First-principles data

IrO2 (iridium dioxide) in No. 136 by r2SCAN (remark: not checked against measurements) => electron-phonon mass enhancement parameter λ 0.166, electron–phonon transport coupling parameter λtr for current along a 0.182, λtr along the c axis 0.171, ω_log 48.3 meV
CaCu5-type LaCu5 in P6/mmm by r2SCAN (remark: not checked against measurements; the phonons aren't converged) => electron-phonon mass enhancement parameter λ 0.518, electron–phonon transport coupling parameter λtr for current along a 0.506, λtr along the c axis 0.603, ω_log 10.8 meV
delta-Ni2Al3 by PBEsol (remark: not checked against measurements) => electron-phonon mass enhancement parameter λ 0.138, electron–phonon transport coupling parameter λtr for current along a 0.147, λtr along the c axis 0.131, ω_log 27.1 meV
CsCl-type MgRh in No. 221 by r2SCAN (remark: not checked against measurements) => electron-phonon mass enhancement parameter λ 0.183, transport EPC constant λtr 0.196, ω_log 14.9 meV
NiAs-type PtBi in P63/mmc by r2SCAN (remark: not checked against measurements) => electron-phonon mass enhancement parameter λ 0.521, electron–phonon transport coupling parameter λtr for current along a 0.496, λtr along the c axis 0.551, ω_log 7.85 meV [expt.: electron–phonon coupling constant 0.5264 (single crystal, by McMillan's formula, McMillan relation from measured Tc and calorimetric Debye temperature)]
Sm-type lithium metal by RPBE (remark: not checked against measurements) => electron-phonon mass enhancement parameter λ 0.363, electron–phonon transport coupling parameter λtr for current along a 0.367, λtr along the c axis 0.367, ω_log 20.3 meV [expt.: Li (phase not stated): electron–phonon coupling constant 0.4 (recommended thermodynamic lambda)]